Simulation summary

Formula & Space group & Case & Functional & Remark & Result & experiment \\
\hline
Ni3GaC & Pm-3m & - & MACE-MPA-0 (machine-learned potential) & - & mean atomic volume 11 Å3/atom & - \\
CH4N2Se & P4/nmm & at 1 GPa & evGW0@r²SCAN & - & calculated smallest valence-to-conduction band gap at the same k-point 6.736 eV & - \\
Ca₃NiMnO₆ & R3̄c, No. 167 & biaxial ε∥ = -1.2%, (112̄0) plane & TASK & not the ground state & highest spin moment of any atom 2.963 Bohr magnetons & unstrained Ca3NiMnO6 (R-3c): ordered moment = 2.2 μB (for Mn, neutron powder diffraction) \\
TiNi₅ & F4̄3m, No. 216 & - & AM05 & - & DOS within ~0.2 eV of EF 1.190 states/eV per atom & - \\
Ti₂SnPtS₈ & P3m1, No. 156 & (0001) in-plane biaxial strain of -2.4%, no out-of-plane cell relaxation & HSE06 & - & calculated VBM–CBM gap 0.8 eV & - \\
V₂Ta₃Nb₂C₇ & R3m, No. 160 & - & LDA & doubtful: it includes the strain energy of another functional's geometry & enthalpy of formation -0.6 eV atom⁻¹ & - \\
C₁₈H₁₀Cl₂O₂S₂ & P1̄, No. 2 & - & GW (G0W0 from HSE06) & - & calculated VBM–CBM gap 3.2 eV & optical gap = 2.08 eV (295 K, optical spectroscopy) \\
MnFe₃Co & I4mm, No. 107 & - & SevenNet-l3i5 (machine-learned potential) & doubtful: it relaxed to a cell whose proportions differ from the given one's by over 8% & Hill shear modulus 72.05 GPa; isotropic Young's modulus in the Voigt–Reuss–Hill (VRH) scheme 195.9 GPa; elastic stiffness coefficient c11 302.1 GPa; elastic stiffness coefficient c12 209.8 GPa; elastic stiffness coefficient c13 214.2 GPa; elastic stiffness coefficient c33 238.5 GPa & - \\